Simulation summary

HSE06 run on ScZrAl4 [F-43m] finished: volume = 17.7 Å³/atom
LDA run on WSn2 [I4/mcm] finished: density of states within about 0.2 eV of the Fermi level = 0.451 states/eV per atom
r²SCAN run on Sr2ZnS2F2 [P-4m2] finished: electron effective mass = 0.35 m_e
r²SCAN run on MgSc2HfN4 [P2/m], +3% uniaxial strain along [100] finished: energy relative to the unstrained cell = 11.98 meV/atom, uniaxial stress, positive in tension = 11.12 GPa
PET-OMAD-S (machine-learned potential) run on ordered AlAs0.25Sb0.75 [P-4m2] finished: elastic constant C44 = 38.40 GPa, Poisson's ratio (Hill average) = 0.272, Vickers hardness (empirical estimate) = 4.438 GPa, longitudinal speed of sound in a polycrystal = 4.759 km/s, transverse speed of sound in a polycrystal = 2.664 km/s, elastic Debye temperature = 292.6 K
r²SCAN run on HgAs2 [Fmmm] (remark: without LO-TO splitting) finished: highest zone-center phonon = 272 cm-1
r²SCAN run on Cd2SnSiAsSb3 [P1] finished: density = 5.458 g/cm³, mean distance to the nearest neighbour = 2.569 Å, lattice constant a = 6.328 Å, lattice constant b = 6.370 Å, lattice constant c = 7.552 Å, mean distance from Sn to its 4 nearest neighbours = 2.781 Å
r²SCAN+SOC run on ScPtNiGa [P-6m2] finished: density of states within about 0.2 eV of the Fermi level = 0.623 states/eV per atom
r²SCAN+D3(BJ) run on MgSnS3 [R-3] (remark: without LO-TO splitting) finished: highest zone-center phonon = 362 cm-1
PET-OMat-S (machine-learned potential) run on GaAl2B2N5 [Imm2] finished: elastic Debye temperature = 975.7 K
r²SCAN+D3(BJ)-ATM run on Ge2Sn4SiC [Amm2] finished: density of states within about 0.2 eV of the Fermi level = 0.150 states/eV per atom
WC run on CrAu3 [Pm-3m] finished: density of states within about 0.2 eV of the Fermi level = 0.478 states/eV per atom, mean Fermi velocity = 4.896 10⁵ m/s, spin polarisation near the Fermi level = 2.65 %, largest spin moment on one atom = 3.522 μB
PBEsol run on BeZnSn2As4 [I-42m] finished: elastic constant C44 = 48.30 GPa, Poisson's ratio (Hill average) = 0.259, longitudinal speed of sound in a polycrystal = 4.591 km/s, transverse speed of sound in a polycrystal = 2.618 km/s, elastic Debye temperature = 302.8 K
SG4 run on In3AlP3Sb [R3m] finished: volume = 26.0 Å³/atom
G0W0+BSE run on orthorhombic perovskite lanthanum yttriate, +2.4% biaxial strain in the (001) plane, other dimensions held (remark: doubtful) finished: binding energy of the lowest direct exciton = 0.753 eV, energy of the lowest bright exciton = 6.309 eV, refractive index at 589 nm with excitons = 2.028
r²SCAN+SOC run on cubic BaFeO3 [Pm-3m], +2.4% biaxial strain in the (111) plane, other dimensions held finished: magnetic moment = 0.80 μB/atom [expt.: unstrained BaFeO3 (cubic perovskite, Pm-3m): saturation moment per atom 0.7 μB (powder, in a saturating field, magnetisation)]
DD-r²SCANH+SOC run on KAl2F7 [Cmmm] finished: computed band gap = 12.93 eV
r²SCAN+D3(BJ) run on B3 beryllium sulphide, +2% biaxial strain in the (111) plane finished: energy relative to the unstrained cell = 7.884 meV/atom, mean in-plane stress, positive in tension = 4.555 GPa
PBEsol run on GaAlPSb [P3m1] (remark: doubtful: the gap is so narrow that the bands may be inverted) finished: electron effective mass = 0.19 m_e
PBEsol run on Ga3AlPAs3 [Pmm2] (remark: doubtful) finished: static dielectric constant = 13.9
PET-OMat-S+D3(BJ) (machine-learned potential) run on GaPSiS [P3m1] finished: lowest optical phonon at the zone centre (negative if imaginary) = 80.28 cm⁻¹
PBEsol run on K2BeO2 [I4/mmm] finished: shear modulus (Hill average) = 14.17 GPa, Young's modulus (Hill average) = 37.52 GPa, elastic constant C11 = 52.60 GPa, elastic constant C12 = 21.06 GPa, elastic constant C13 = 22.56 GPa
SOGGA run on CoNi2CuAl4 [Pmmm] finished: density of states within about 0.2 eV of the Fermi level = 0.476 states/eV per atom
PBEsol run on MgCu2SiSe4 [Pmn21], +1.2% uniaxial strain along [010] finished: volume = 21.7 Å³/atom [expt.: unstrained MgCu2SiSe4 (Pmn21): volume 21.98 Å³/atom (293 K, diffraction)]